According to Boltzmann equation in the hybrid HSE06, with Al's mass set to 69.7, Al3O3N (R-3m, rhombohedral) (temperature: 300, mass of: Al, mass: 69.7) has an orientationally averaged κ_ph at T = 300 K from the BTE with HSE06 force constants and an artificial mass for one element of 31.82 W/(m K), a phonon thermal conductivity κ_ph in the best heat-conducting direction at 300 K from HSE06 Boltzmann transport, with the mass of one atomic species altered of 33.85 W/(m K), a HSE06 Boltzmann-transport lattice thermal conductivity κ_l along the poorest-conducting direction at 300 K after mass substitution on one element of 30.81 W/(m K), a phonon thermal conductivity anisotropy (highest/lowest direction) at 300 K from the Boltzmann equation in HSE06, with mass substitution on one element of 1.10, a directionally averaged lattice thermal conductivity of the isotopically pure crystal at 300 K from the Boltzmann transport equation using HSE06, with an altered atomic mass for one element of 31.83 W/(m K) and an average phonon linewidth-to-frequency ratio at 300 K from the HSE06 Boltzmann transport equation with the mass of one element altered of 1.20 %. According to HSE, GaAlN2 (Pmc21, orthorhombic) has a volume of 10.9 Å^3/atom. At the HSE level, CdZn4S5 (P3m1, trigonal) shows an a-axis lattice thermal conductivity at 300 K (BTE, HSE06) of 14.20 W/(m K), a lattice thermal conductivity along the b axis at 300 K from the Boltzmann transport equation with HSE06 of 14.20 W/(m K), a HSE06 lattice thermal conductivity κ_lat in the c direction at 300 K from the phonon Boltzmann equation of 8.30 W/(m K), a phonon MFP at 50% of cumulative κ_L at 300 K from the HSE06 Boltzmann transport equation of 183.8 nm, an isotopically pure mean κ_L at 300 K (HSE06, BTE) of 12.93 W/(m K) and a fraction of the scattering of heat-carrying phonons arising from four-phonon (4ph) processes in an HSE06 Boltzmann transport calculation at 300 K of 20.0 %. According to r2SCAN+rVV10 with independent particles and HSE06's gap, where absorption reaches 1 per μm, chalcostibite CuSbS2 (Pnma, orthorhombic) (remark: by direct transitions alone, 0.11 eV above the indirect gap) has a photon energy at α = 1 × 10⁴ cm⁻¹ of 1.73 eV. According to GGA-PBEsol, Nd2BiO2 (I4/mmm, tetragonal) (remark: 4f moments left out) has a net magnetization of 0.00 μB per atom. According to r2SCAN's bands fitted to HSE06's (with spin-orbit coupling), Pb2Sb2Te4S (P-3m1, trigonal) (temperature: 600, bands: hse06, carriers: electrons, doping: 19) has a band gap used in the calculation (HSE06 with spin-orbit coupling) of 0.15 eV. At the a learned potential level, AlGeSe (R-3m, rhombohedral) (pair: Al Ge) shows a ML-potential energy change for the most favourable interchange of two atoms (ML-relaxed cells, not DFT-relaxed) of 2.31 eV and a machine-learned potential energy difference, lowest competing ordering minus the given structure, in cells relaxed by that potential and not by DFT (smallest cells, or any size if clearly below that structure) of 350 meV/atom. At the HSE level, ZnMnTe2 (P-4m2, tetragonal) (temperature: 300) shows a fraction of the scattering of heat-carrying phonons arising from four-phonon (4ph) processes in an HSE06 Boltzmann transport calculation at 300 K of 22.0 % and a phonon MFP at 50% of cumulative κ_L at 300 K from the HSE06 Boltzmann transport equation of 228.6 nm. At the r²SCAN level, NbRhSb (F-43m, cubic) shows a largest site-resolved magnetic moment of 0.69 Bohr magnetons, a net magnetization of 0.19 T, a Fermi-level spin polarization magnitude of 85 % and an energy of the lowest non-ferromagnetic order relative to the ferromagnetic state of 49 meV per magnetic atom. According to r²SCAN, Mg5NbRh6 (Cmmm) has a net magnetization of 0.00 μB per atom. At the r²SCAN level, Nd6IrO12 (R-3) shows a volume of 15.2 Å^3/atom. According to r2SCAN with the gap of HSE06, with independent particles, ErBO3 (C2/c) (gap: HSE06, wavelength: 193, period: 100, width: 30, height: 118) has a film refractive index at 193 nm of 2.00 and a film k at 193 nm of 0.00. According to HSE, Sr3SbBr3 (Pm-3m) has a calculated smallest direct band-gap energy E_g,dir of 2.24 eV. According to HSEsol, Ge3Te4 (R-3m) has a crystal density of 6.55 g/cc and a decomposition energy (negative if stable) of 38 meV/atom. At the r²SCAN level, Ru3Rh7 (C2/m, monoclinic) shows a volume of 13.7 Å^3/atom. At the HSE level, hexagonal GaP shows a calculated smallest direct band-gap energy E_g,dir of 2.17 eV and a calculated energy gap including spin-orbit interaction of 2.13 eV. Experiment gives GaP (P63mc) a band gap of 2.19 eV (nanostructure, film, 10 K, photoluminescence excitation). Experiment gives GaP (wurtzite, P63mc) a band gap of 2.13 eV (nanostructure, 4 K). According to r2SCAN+rVV10, CaPdIn2 (Cmcm, orthorhombic) has a crystal density of 6.98 g/cc, a decomposition energy (negative if stable) of -41 meV/atom, a cohesive energy of 3.70 eV atom⁻¹ and a total DOS at the Fermi energy of 0.39 per eV per atom. At the r²SCAN level, SrV2O5 (Pmmn) shows a G-modulus of 46 GPa and a Young's modulus (Y) of 113 GPa. At the HSE level, CsAgO (I4/mmm) shows a calculated E_gap of 2.76 eV. At the HSE level, Y4MgS7 (Cm, monoclinic) shows a calculated smallest direct band-gap energy E_g,dir of 2.26 eV. According to r2SCAN, from the optical spectrum, κ-Zr9Mo4Co has an intraband plasma energy ħω_p of 2.01 eV. At the r²SCAN level, the (011) surface of Rb2HfO3 (Pnma) shows a VBM depth below vacuum of 3.27 eV. At the r²SCAN level, Hf3MoZn2(021) surface (Cmmm, orthorhombic) shows a surface energy per unit area of 2.05 J m-2. At the r2SCAN, static, by perturbation theory level, AlSiCN (Pmn21, orthorhombic) shows a powder-averaged static SHG coefficient of 2.48 pm/V and a largest static nonlinear optical coefficient d for parallel polarisations of 3.92 pm/V. According to Boltzmann equation in PET-OMat, on a structure that the potential relaxed and DFT didn't, Ti2VO5 (C2/c, monoclinic) (temperature: 300, grain: 50) (remark: without scattering by spins) has a lattice thermal conductivity along the b axis at 300 K from the Boltzmann transport equation with a machine-learning potential of 6.42 W/(m K), a lattice thermal conductivity along the c axis at 300 K (BTE, MLIP) of 7.29 W/(m K) and a direction-averaged κ_L for 50 nm grains at 300 K from the phonon BTE with an MLIP of 4.06 W/(m K). At the HSE06, of the electrons alone, at long wavelengths level, K2TiO3 (Cmcm) shows a linear birefringence of 0.155 and a n of 1.721. According to r²SCAN, Dy3GaTe2 (C2/m) (temperature: 300) has a proportion of the scattering of heat-conducting phonons due to four-phonon processes at 300 K with the r²SCAN meta-GGA of 9.6 % and a phonon mean free path at 50% cumulative lattice thermal conductivity at 300 K (BTE, r2SCAN) of 34.8 nm. According to HSE, SrLaMnSbO6 (Pc, monoclinic) has an ω_max(Γ) in HSE06 without LO-TO splitting of 684 cm^-1, a HSE06 I_IR of the most intense line of 856 km/mol per formula unit, a HSE06 total integrated infrared absorption intensity per unit volume of 56.63 km/mol per Å³ and a fraction of the total IR intensity in the strongest line (HSE06) of 11 %. At the r2SCAN+rVV10 level, the (001) surface of CoPSe (Pbca) (no spin) shows a VBM depth below vacuum of 5.09 eV. According to r2SCAN with the coupling to phonons, ZnZr8N4 (I4/m, tetragonal) has a linear specific heat coefficient γ_el (r2SCAN, incl. any SOC correction) of 28.99 mJ/(mol K²). At the r2SCAN, for the best-conducting or the mean polarisation level, HfMo2 (Fd-3m, cubic) (remark: above a zero of ε1 at 0.73 eV that is too damped to count) shows a lowest plasmon energy ħω_p (highest-conductivity or averaged polarization) of 10.34 eV. At the r²SCAN level, SbP2O7 (P21/c, monoclinic) shows a r2SCAN electronic dielectric constant of 2.95.